Calculated properties

Formula  Space group  System  experiment  Functional  Mean atomic volume [A^3/atom]
PdSnPo  P213  -  -  DFT-PBEsol  24.3
YFeSi2  P21/m  treated as non-magnetic  -  DFT (r2SCAN)  16.1
RbCu3Cl4  I222  -  -  DFT (r2SCAN)  24.9
AuSbTe  C2/c  -  -  DFT (r2SCAN)  28.4
ZnAl2GeN4  I-4  -  -  r²SCAN+rVV10  10.8
LaOBr  P4/nmm  -  volume 21.31 Å³/atom (diffraction)  optB86b-vdW  21.1
Ba5Zn44P10  Cmmm  -  -  DFT (r2SCAN)  17.2
HoN  Fm-3m  -  volume 14.47 Å³/atom (diffraction)  DFT (r2SCAN)  14.3
Na3NbS4  I-43m  -  -  DFT (r2SCAN)  22.8
Mg3BiSb  P3m1  -  -  DFT (r2SCAN)  27.0
HCl  P4/nmm  -  HCl (Cmc21): volume 19.77 Å³/atom (diffraction)  r²SCAN+D4  20.3
RbSeO2F  Pna21  treated as non-magnetic  -  DFT (r2SCAN)  18.3
ordered CsSn0.5Ge0.5Br3  Cm  -  -  r²SCAN+rVV10  36.8
Hf2ReAg  P4/mmm  -  -  DFT (r2SCAN)  18.6
WO2  P63/mmc  -  WO2 (P21/c): volume 11.09 Å³/atom (diffraction)  r²SCAN+U  12.0
K3VS4  I-43m  -  K3VS4 (Pnma): volume 27.56 Å³/atom (diffraction)  r²SCAN+rVV10  27.1